First-principles data

With r2SCANh, we obtain for indium tantalate (InTaO₄) (space group Pnc2) an E_form of -2.6 eV per atom.
With the learned potential PET-MAD, at its own relaxed structure and not DFT's, we obtain for AgSe₂O₅ (space group P2₁) a mean atomic volume of the MLFF-optimized structure of 17.19 Å3/atom, a MLIP formation energy (MLIP-relaxed structures) of -0.538 eV per atom and a MLIP energy above competing phases (MLIP-relaxed structures) of 92 meV atom⁻¹.
Calculations on Bi3CuTe4Br2 (space group P31m) with r2SCAN+rVV10 yield a net spin moment of 0.0 μ_B/atom.
With r2SCAN, we obtain for SrBaPI (space group P2₁/m) a theoretical energy band gap of 1.7 eV.
Calculations on CrPdO₂ delafossite with r2SCAN+U yield a bulk modulus K of 189 GPa.
With r2SCAN+U, we obtain for Co₂Rb₂O₅ (space group C2/c) an E_form of -1.2 eV per atom.
Calculations on In₄Ni₂Sc₃ (space group P6̄) with r2SCAN yield a theoretical energy band gap of 0.0 eV.
Calculations on Ga₄Eu (space group I4/mmm) with r2SCAN yield a maximum local magnetic moment of 6.86 μ_B, a μ_0M_s of 0.80 T, an unsigned degree of spin polarisation at E_F of 36 % and an energy change from FM to the most stable non-FM ordering of 0.0 meV per magnetic atom. Measurements on Ga4Eu (I4/mmm) find a saturation moment per atom of 1.38 μB (single crystal, in a saturating field, saturation magnetization).
With r2SCAN, we obtain for In₂ZnYb₂Li (space group P6̄m2) a modulus of elasticity in shear of 28.5 GPa and a Young's modulus E of 70 GPa.
Calculations on Be₅Ni₄ThSi₄ (space group I4/mcm) with r2SCAN yield a ρ_calc of 6.41 g/cm³, a cohesive energy E_c of 4.95 eV per atom and a DOS at the Fermi level of 0.268 per eV per atom.
With PBE, we obtain for Y2O2Te (space group I4/mmm) a theoretical lowest direct bandgap of 2.23 eV.
With r2SCAN+rVV10, we obtain for AgNaRb₂Se₂ (space group P6̄m2) a net spin moment of 0.0 μ_B/atom.
Calculations on PbO2 (space group P-3m1) with r2SCAN+rVV10 yield a bulk modulus K of 63 GPa. When PbO2 (rutile type, P42/mnm) is measured, the bulk modulus is 175 GPa.
Calculations on La₂TeI₂ (space group R3̄m) with rev-vdW-DF2 yield a net spin moment of 0.0 μ_B/atom.
Calculations on BaI2 (space group P4/nmm) with vdW-DF-cx yield a net spin moment of 0.0 μ_B/atom.
With PBE, we obtain for ScCuSi (space group P4/nmm) an E_form of -0.6 eV per atom.